1. BeTe in F-43m: r²SCAN+rVV10, quasi-harmonic to first order mean linear CTE (300–1000 K, r2SCAN) 9.7 ×10⁻⁶ K⁻¹, isochoric temperature derivative of pressure at 300 K from r2SCAN 1.43 MPa/K, thermodynamic Gruneisen parameter γth at T = 300 K from the r2SCAN meta-GGA 0.94, mean linear thermal expansion coefficient at 300 K from r2SCAN 8.0 ×10⁻⁶ K⁻¹ [experiment: linear thermal expansion coefficient = 7.66 10⁻⁶/K (300 K, handbook value)]
2. rhombohedral CdInAsS in R3m: r²SCAN+rVV10, quasi-harmonic to first order mean linear CTE (300–1000 K, r2SCAN) 5.4 ×10⁻⁶ K⁻¹, isochoric temperature derivative of pressure at 300 K from r2SCAN 0.88 MPa/K, thermodynamic Gruneisen parameter γth at T = 300 K from the r2SCAN meta-GGA 0.61, mean linear thermal expansion coefficient at 300 K from r2SCAN 4.9 ×10⁻⁶ K⁻¹, r2SCAN lattice thermal expansion coefficient (1/a)(da/dT) at 300 K 5.2 ×10⁻⁶ K⁻¹, αb (300 K, r2SCAN) 5.2 ×10⁻⁶ K⁻¹
3. zinc-blende AlAs: r²SCAN+rVV10, quasi-harmonic to first order mean linear CTE (300–1000 K, r2SCAN) 5.0 ×10⁻⁶ K⁻¹, isochoric temperature derivative of pressure at 300 K from r2SCAN 0.97 MPa/K, thermodynamic Gruneisen parameter γth at T = 300 K from the r2SCAN meta-GGA 0.61, mean linear thermal expansion coefficient at 300 K from r2SCAN 4.2 ×10⁻⁶ K⁻¹ [experiment: Grüneisen parameter = 0.66 (high-temperature value, thermal expansion), linear thermal expansion coefficient = 5.2 10⁻⁶/K (300 K)]
4. monoclinic Nb3Te4Se2 in C2/m: r²SCAN+rVV10, quasi-harmonic to first order mean linear CTE (300–1000 K, r2SCAN) 16.4 ×10⁻⁶ K⁻¹, isochoric temperature derivative of pressure at 300 K from r2SCAN 1.58 MPa/K, thermodynamic Gruneisen parameter γth at T = 300 K from the r2SCAN meta-GGA 1.00, mean linear thermal expansion coefficient at 300 K from r2SCAN 15.7 ×10⁻⁶ K⁻¹
5. α-SnO in P4/nmm: r²SCAN+rVV10, quasi-harmonic to first order mean linear CTE (300–1000 K, r2SCAN) 17.9 ×10⁻⁶ K⁻¹, isochoric temperature derivative of pressure at 300 K from r2SCAN 1.60 MPa/K, thermodynamic Gruneisen parameter γth at T = 300 K from the r2SCAN meta-GGA 0.77, mean linear thermal expansion coefficient at 300 K from r2SCAN 17.2 ×10⁻⁶ K⁻¹
6. tetragonal CuIn2PS2 in I-4m2: r²SCAN+rVV10, quasi-harmonic to first order mean linear CTE (300–1000 K, r2SCAN) 7.7 ×10⁻⁶ K⁻¹, isochoric temperature derivative of pressure at 300 K from r2SCAN 1.50 MPa/K, thermodynamic Gruneisen parameter γth at T = 300 K from the r2SCAN meta-GGA 0.89, mean linear thermal expansion coefficient at 300 K from r2SCAN 6.9 ×10⁻⁶ K⁻¹, r2SCAN lattice thermal expansion coefficient (1/a)(da/dT) at 300 K 7.9 ×10⁻⁶ K⁻¹, αb (300 K, r2SCAN) 7.9 ×10⁻⁶ K⁻¹
7. triclinic Zr8GeSi7 in P-1: r²SCAN, quasi-harmonic to first order mean linear CTE (300–1000 K, r2SCAN) 8.37 ×10⁻⁶ K⁻¹, isochoric temperature derivative of pressure at 300 K from r2SCAN 3.30 MPa/K, r2SCAN lattice thermal expansion coefficient (1/a)(da/dT) at 300 K 7.8 ×10⁻⁶ K⁻¹, αb (300 K, r2SCAN) 7.8 ×10⁻⁶ K⁻¹, r²SCAN linear thermal expansion coefficient αc at 300 K 7.4 ×10⁻⁶ K⁻¹
8. rhombohedral Te4O9 in R-3: r²SCAN+rVV10, quasi-harmonic to first order mean linear CTE (300–1000 K, r2SCAN) 9.7 ×10⁻⁶ K⁻¹, isochoric temperature derivative of pressure at 300 K from r2SCAN 1.10 MPa/K, average Grüneisen parameter at 300 K from dispersion-corrected r2SCAN 0.491, mean linear thermal expansion coefficient at 300 K from r2SCAN 8.8 ×10⁻⁶ K⁻¹